First-principles data

## tetragonal Ta2Cr in #139
SevenNet-0 (machine-learned potential) results
remark: doubtful: it relaxed to a cell whose proportions differ from the given one's by over 8%
volume per atom: 16.2 Å³/atom

## tetragonal Sr3Zr2O7 in #139
r²SCAN results
volume per atom: 15.0 Å³/atom

## trigonal RbCuGeF6 in #149
GGA-PBEsol results
volume per atom: 16.8 Å³/atom

## tetragonal TaNb6 in #139
SevenNet-l3i5 (machine-learned potential) results
volume per atom: 18.3 Å³/atom

## monoclinic InGaB2P4 in #5, Amm2 order
GGA-PBEsol results
volume per atom: 16.5 Å³/atom

## monoclinic MnRh2WO8 in #10
r²SCAN results
volume per atom: 10.5 Å³/atom

## rhombohedral Sc4NiPd2Zn in #166
r²SCAN results
volume per atom: 17.5 Å³/atom

## tetragonal RuRh2Al3 in #123
MACE-MPA-0 (machine-learned potential) results
volume per atom: 13.5 Å³/atom

## monoclinic SnHg5S6 in #10
PET-OMat-S (machine-learned potential) results
volume per atom: 22.6 Å³/atom

## tetragonal Li5HCl4 in #139, +1% uniaxial strain along [110]
HSE06 results
volume per atom: 15.6 Å³/atom

## cubic antiperovskite Ca3GeO, at 4 GPa
HSE06 results
volume per atom: 19.9 Å³/atom
expt.: Ca3GeO (Pm-3m) at ambient pressure: volume = 21.14 Å³/atom (diffraction)

## monoclinic NaBiTi2O6 in #12
MACE-MPA-0 (machine-learned potential) results
volume per atom: 15.9 Å³/atom

## LaCa6 in R-3
HSEsol results
volume per atom: 41.8 Å³/atom

## tetragonal Ga2TeSe4 in #87
PET-MAD-S 1.6 (machine-learned potential) results
volume per atom: 26.9 Å³/atom

## triclinic C16H4F6P2O2 in #2
rVV10 results
volume per atom: 11.8 Å³/atom

## trigonal W5MoN6 in #156, -2% biaxial strain in the (0001) plane
r²SCAN results
volume per atom: 11.4 Å³/atom

## tetragonal InSnBi in #107
PBEsol+D3 results
volume per atom: 26.8 Å³/atom

## tetragonal CoPtNi2Al4 in #99
GGA-PBEsol results
volume per atom: 12.3 Å³/atom

## monoclinic GaSbSe in #8, at 1 GPa
rev-vdW-DF2 results
volume per atom: 28.4 Å³/atom

## tetragonal B4P3As in #121, -2% uniaxial strain along [001]
PET-OMat-S (machine-learned potential) results
volume per atom: 12.1 Å³/atom

## TaPt2Se3Te3 in Cm, at 4 GPa
rVV10 results
volume per atom: 23.7 Å³/atom

## AuI3 in P21/c
rev-vdW-DF2 results
volume per atom: 37.8 Å³/atom

## TaGe2 in P6222
OFR2 results
volume per atom: 15.9 Å³/atom
expt.: volume = 15.79 Å³/atom (diffraction)

## wolframite InTaO4 in P2/c
LAK results
volume per atom: 12.4 Å³/atom
expt.: volume = 11.98 Å³/atom (diffraction)

## monoclinic LiBiS in #11
LDA results
volume per atom: 23.1 Å³/atom

## C10H22 in P-1
HSE06+D3 results
volume per atom: 7.4 Å³/atom
expt.: volume = 7.93 Å³/atom (150 K, diffraction)

## orthorhombic GaAlPAs in #25, -1% biaxial strain in the (001) plane
GFN1-xTB (tight binding) results
volume per atom: 22.0 Å³/atom

## HfZr6N7 in R-3m, at 3 GPa
PET-OMat-S (machine-learned potential) results
volume per atom: 11.9 Å³/atom

## rhombohedral Si7C5Ge2 in #160, at 4 GPa
r²SCAN+rVV10 results
volume per atom: 12.7 Å³/atom

## tetragonal Mg5Y in #123
r²SCAN results
volume per atom: 24.0 Å³/atom

## monoclinic Ba3SrCu4O8 in #8
optPBE-vdW results
volume per atom: 16.5 Å³/atom

## orthorhombic Mn2N in #58
GGA-PBEsol results
volume per atom: 9.3 Å³/atom